Simulation summary

rhombohedral GeSe₂Sn [R3̄m] | DFT (PBE) | lattice constant a: 4.141 Å | lattice constant c: 20.37 Å | density: 5.753 g/cm³ | mean distance to the nearest neighbour: 2.899 Å | shortest distance from Sn to its first shell of neighbours: 3.003 Å | longest distance from Sn to its first shell of neighbours: 3.003 Å
Se₄SnTi, 2D sheet, lattice parameters set to HfSnSe₄ values | DFT (LDA) | work function: 6.1 eV
rhombohedral Ga₂InO₆Sc [R3] | DFT (r2SCAN) (remark: doubtful) | hole mass (harmonic mean over directions): 2.207 m_e
hexagonal S₄VZr [P6̄m2] | PBE+D3(BJ) (remark: doubtful) | net magnetic moment: 0.1 μB/atom
orthorhombic CsP₂S₆Tl [Imm2] | PET-OMat-S+D3(BJ) (machine-learned potential) | formation energy: -0.6 eV/atom
ScInN2 [Pmm2], -0.75% biaxial strain in the (001) plane | SCAN | mean electron effective mass: 0.38 m_e
α-quartz GeO₂ [P3₂21], +3% biaxial strain parallel to (0001) | SevenNet-0 (machine-learned potential) | energy relative to the unstrained cell: 4.631 meV/atom | mean in-plane stress, positive in tension: 1.658 GPa
rhombohedral S₄SeZn₅ [R3m] | PET-OMat-S (machine-learned potential) | volume: 21 Å³/atom
cubic Hf₅N₈Sn [F4̄3m] | vdW-DF-cx (remark: doubtful: it includes the strain energy of another functional's geometry) | formation energy: -1.7 eV/atom
Cu3Zn [R-3m] | DFT (LDA) | lattice constant a: 2.541 Å | lattice constant c: 24.56 Å | density: 9.283 g/cm³ | mean distance to the nearest neighbour: 2.500 Å
rock-salt MnS, lattice parameters set to MnSe values | hybrid DFT (HSE06) | largest spin moment on one atom: 4.470 μB; vs measured: unstrained MnS (α, Fm-3m): ordered moment = 5 μB (for Mn, 4.2 K)
cubic CoFe [Pm3̄m], [111] axis strained uniaxially by +3% | rSCAN | density of states within about 0.2 eV of the Fermi level: 0.267 states/eV per atom | spin polarisation near the Fermi level: -0.03 % | largest spin moment on one atom: 3.178 μB; vs measured: unstrained CoFe (Pm-3m): ordered moment = 2.9 μB (for Fe, ordered alloy, neutron diffraction and magnetometer)
tetragonal In₂S₂Te [I4/mmm] | DFT (PBEsol) | volume: 23 Å³/atom
MoS₄W, 2D sheet, in-plane uniaxial ε = +1%, ⊥ shortest lattice translation | MS2 | calculated smallest direct gap: 1.674 eV
trigonal GeSi₂ [P3̄m1], [11̄00] axis strained uniaxially by +2.4% | GFN1-xTB (tight binding) (remark: without LO-TO splitting) | highest zone-center phonon frequency: 426 cm-1
cubic Laves phase CaPd₂, at 12 GPa | DFT (PBE) | density of states within about 0.2 eV of the Fermi level: 0.552 states/eV per atom
trigonal Al₂SSe₂ [P3m1], at 3 GPa | PBE+D3(BJ) | calculated smallest direct gap: 1.263 eV
trigonal CHfMoN [P3m1] | DFT (r2SCAN) | density of states within about 0.2 eV of the Fermi level: 0.338 states/eV per atom | mean Fermi velocity: 3.707 10⁵ m/s
orthorhombic Ba₂O₉SrTi₃ [Cmmm] | GLLB-SC | mean electron effective mass: 0.77 m_e
orthorhombic O₉Pb₃Ti₂Zr [Pmm2] | DFT (PBE) | formation energy: -2.4 eV/atom
CdTe, [111] axis strained uniaxially by -2.4% | hybrid DFT (HSE06) | calculated smallest direct gap: 1.221 eV; vs measured: unstrained CdTe (zincblende, F-43m): band gap = 1.43 eV (298 K)
W3MoS8 [P-6m2], +3.6% shear strain between [0001] and [11-20] | rVV10 | mean distance to the nearest neighbour: 2.437 Å | shortest distance from Mo to its first shell of neighbours: 2.433 Å | longest distance from Mo to its first shell of neighbours: 2.436 Å
rhombohedral BaTiO3 [R3m], -1.6% biaxial strain in the (10-10) plane | DFT (PBE) | lattice constant c: 6.985 Å | density: 5.819 g/cm³ | mean distance to the nearest neighbour: 2.059 Å | shortest distance from O to its first shell of neighbours: 1.836 Å | longest distance from O to its first shell of neighbours: 1.922 Å | strain normal to the (10-10) plane: 1.546 %; vs measured: unstrained BaTiO3 (R3m): a = 5.655, c = 6.955 Å (diffraction); unstrained BaTiO3 (tetragonal, P4mm): density = 6.08 g/cm³ (293 K)
rhombohedral Au₂Ba₃ [R3̄], -1% biaxial strain parallel to (0001) | DFT (LDA) | density of states within about 0.4 eV of the Fermi level: 0.842 states/eV per atom